Computed values

When BiCoLa₄Sb (Amm2, No. 38) (-1.5% [100] uniaxial strain) is calculated with r²SCAN, the volume is 30.1 Å³/atom.

When Au₆PdHf (C2, No. 5) is calculated with MACE-MPA-0 (machine-learned potential), the energy of formation is -0.27 eV/atom.

When Ga₃Sc₂ (Immm, No. 71) is calculated with PET-MAD-S 1.6 (machine-learned potential) (remark: without LO-TO splitting), the top optical phonon is 247 cm-1.

We ran GGA-PBEsol on In₃CuPt₂La₃ (P6̄2m, No. 189) (remark: without LO-TO splitting) and found that its top optical phonon is 171 cm-1.

We ran r²SCAN on ZrTaSiSn (P3m1, No. 156) and found that its density is 8.473 g/cm³, its mean distance to the nearest neighbour is 2.651 Å, its lattice constant a is 3.708 Å, its lattice constant c is 27.58 Å and its mean distance from the Si site to its 6 nearest neighbours is 2.569 Å.

Measurements on CuCNS (R3m) find a band gap of 3.6 eV (beta, hexagonal (rhombohedral), powder, UV-visible absorption). When 3R β-CuCNS is calculated with SCAN, the theoretical band gap is 2.37 eV.

We ran N12 on D022 Ni₃V (I4/mmm, No. 139) and found that its energy of formation is -0.22 eV/atom.

When Fe₂YC₂ (I4/mmm, No. 139) is calculated with PET-OMat-S (machine-learned potential), the elastic constant C44 is 56.19 GPa, the Poisson's ratio (Hill average) is 0.279, the longitudinal speed of sound in a polycrystal is 6.342 km/s, the transverse speed of sound in a polycrystal is 3.509 km/s and the elastic Debye temperature is 518.2 K.

When C₁₈Br₆ (Fdd2, No. 43) (at 1.5 GPa) is calculated with HSE06+D3(BJ), the lowest optical phonon at the zone centre (negative if imaginary) is 18.84 cm⁻¹.

When MgFeCl6 (R-3) (spins alternating (10-10) planes) is calculated with HSE, the net moment is 0.00 μB/atom.

We ran LDA on CTe₂ (Cmce, No. 64) (remark: doubtful: it relaxed to a cell whose proportions differ from the given one's by over 8%) and found that its volume is 27.6 Å³/atom.

When PbCoFe (P6₃/mmc, No. 194) is calculated with GGA-PBEsol, the volume is 14.7 Å³/atom.

When CuMoFe2Pt4 (P4/mmm) is calculated with GGA-PBEsol, the density of states within about 0.2 eV of the Fermi level is 0.649 states/eV per atom, the spin polarisation near the Fermi level is -13.48 % and the largest spin moment on one atom is 2.938 μB.

When Fe3Ge (Pm-3m) is measured, the ordered moment is 2.2 μB (for Fe, by magnetisation measurements). When Fe3Ge (Fm-3m) is calculated with LDA (VWN), the density of states within about 0.2 eV of the Fermi level is 0.849 states/eV per atom, the mean Fermi velocity is 2.388 10⁵ m/s, the spin polarisation near the Fermi level is -12.67 % and the largest spin moment on one atom is 2.501 μB.

When SrMgNiPdSi2 (P21/m) is calculated with PET-OMat-S (machine-learned potential), the bulk modulus is 76 GPa.

When Pd₃Si₄ (R3̄m, No. 166) (biaxial ε∥ = +2.4%, (0001) plane) is calculated with PET-MAD-S 1.6 (machine-learned potential), the energy relative to the unstrained cell is 10.44 meV/atom and the mean in-plane stress, positive in tension is 4.311 GPa.